GGA-PBEsol gives Zr2PdCu (P4/mmm, #123) an elastic Debye temperature of 234.8 K.
LAK gives Nb3Si5C8 (P3m1, #156) (at 3 GPa) a density of states within about 0.4 eV of the Fermi level of 0.314 states/eV per atom.
evGW@r2SCAN gives CdGaAlSe2TeS (P1) (on the lattice of MgGaAlSe2TeS) a calculated smallest direct gap of 2.870 eV.
r2SCAN meta-GGA gives PtAu5 (P-62m, #189) a density of states within about 0.2 eV of the Fermi level of 0.312 states/eV per atom.
AM05 predicts that NiAs-type PtSn (P6_3/mmc, #194) has a volume of 20.0 Å³ per atom. In the lab, it shows a volume of 19.78 Å³/atom (diffraction).
GGA-PBEsol gives CuGaSiTe4 (I-4, #82) (on the lattice of CuInSiTe4) a hole mass (harmonic mean over directions) of 0.268 m_e, a shear modulus (Hill average) of 18.20 GPa, a Young's modulus (Hill average) of 44.29 GPa, an elastic constant C11 of 44.55 GPa and an elastic constant C12 of 10.88 GPa.
DFT-LDA gives Sr2MnGa2O6 (R-3m, #166) (at 5 GPa) a net magnetic moment of 0.27 μB per atom.
DFT-LDA gives ordered PbSe0.5S0.5 (P4/mmm, #123) (+4.5% shear strain between [001] and [110]) an energy relative to the unstrained cell of 3.436 meV/atom and a shear stress of 0.948 GPa.